DFT results

1. Zn₃Pt₄Ba₅Cs₃C₁₂P (space group P3m1, No. 156), spin-unpolarized: r²SCAN+rVV10 volume per atom 22.8 A^3/atom
2. CdMgSrP₂ (space group C2/m, No. 12): DFT (PBEsol) volume per atom 22.9 A^3/atom
3. Sc₂NaS₃ (space group P6₃/mmc, No. 194): DFT (r2SCAN) volume per atom 19.4 A^3/atom
4. ordered Hf₀.₅Ti₀.₅O₂ (space group C2/c, No. 15): DFT (r2SCAN) volume per atom 10.5 A^3/atom
5. PbZn(BO3)2 (space group P2/c): r²SCAN+rVV10 volume per atom 10.2 A^3/atom
6. SnCu₄Ca (space group F-43m, No. 216): DFT (PBEsol) volume per atom 15.2 A^3/atom
7. Ga₂Ni₄Ge₅ (space group R-3m, No. 166): DFT (r2SCAN) volume per atom 14.6 A^3/atom
8. Cd₁₂Hg₂Au₆Pd₅Rh₂ (space group C2/m, No. 12): DFT (r2SCAN) volume per atom 17.9 A^3/atom
9. HgZnGa3As3Se2 (space group Cm): r²SCAN+rVV10 volume per atom 23.6 A^3/atom
10. InSmLa₂SbAs₂ (space group P4/nmm, No. 129): DFT (r2SCAN) volume per atom 29.7 A^3/atom
11. Cr₄C₃ (space group Cmmm, No. 65): DFT (r2SCAN) volume per atom 9.7 A^3/atom
12. GaIr₂ (space group Pmm2, No. 25), spin-unpolarized: DFT (r2SCAN) volume per atom 14.1 A^3/atom
13. ScBr₂ (space group P-3m1, No. 164): r²SCAN+D4 volume per atom 26.6 A^3/atom
14. β-MoSi₂, spin-unpolarized: DFT (r2SCAN) volume per atom 13.3 A^3/atom [experiment: MoSi2 (I4/mmm): volume = 13.42 Å³/atom (diffraction)]
15. Y₂Ce₂O₇ (space group Fd-3m, No. 227): r²SCAN+rVV10 volume per atom 14.0 A^3/atom
16. VLi₂F₆ (space group P4₂/mnm, No. 136): r²SCAN+rVV10 volume per atom 10.1 A^3/atom
17. Y2WC2 (space group C2/c): DFT (r2SCAN) volume per atom 16.6 A^3/atom
18. Re₂ZnN₄ (space group P6₃/mmc, No. 194): DFT (r2SCAN) volume per atom 11.2 A^3/atom
19. V4Ni2Pt3 (space group Immm): DFT (r2SCAN) volume per atom 13.3 A^3/atom
20. Co₂RaF₆ (space group Fm-3m, No. 225): hybrid DFT (HSE06) volume per atom 15.2 A^3/atom
21. Al₇Si₂₈BC₂₈N₈ (space group P3m1, No. 156): hybrid DFT (HSE06) volume per atom 10.2 A^3/atom
22. monoclinic TlS (space group C2/c, No. 15): r²SCAN+rVV10 volume per atom 27.2 A^3/atom [experiment: TlS (I4/mcm): volume = 25.76 Å³/atom (diffraction)]
23. Sc₂O₅Se (space group P2₁/c, No. 14): DFT (r2SCAN) volume per atom 13.4 A^3/atom
24. Tl₂Ti₃B₄ (space group R-3m, No. 166): DFT (r2SCAN) volume per atom 12.8 A^3/atom
25. Pt4Br7F9 (space group P2): rev-vdW-DF2 volume per atom 18.2 A^3/atom
26. CoB (space group Pnma, No. 62): DFT (r2SCAN) volume per atom 7.5 A^3/atom [experiment: volume = 7.86 Å³/atom (diffraction)]
27. Fe-microcline (FeKSi₃O₈): r²SCANh volume per atom 14.5 A^3/atom
28. BiY₂Na₂Te₂ (space group P-3m1, No. 164): r²SCAN+rVV10 volume per atom 30.2 A^3/atom
29. Ba8Hf6O19(O2) (space group P1): DFT (r2SCAN) volume per atom 15.3 A^3/atom
30. Zr₅Hf₂B₄N₄ (space group R-3m, No. 166): DFT (r2SCAN) volume per atom 12.1 A^3/atom
31. RbNiVO4 (space group R-3): r²SCAN+U volume per atom 15.6 A^3/atom
32. CoFe₃Si₄ (space group R3, No. 146): DFT (r2SCAN) volume per atom 10.8 A^3/atom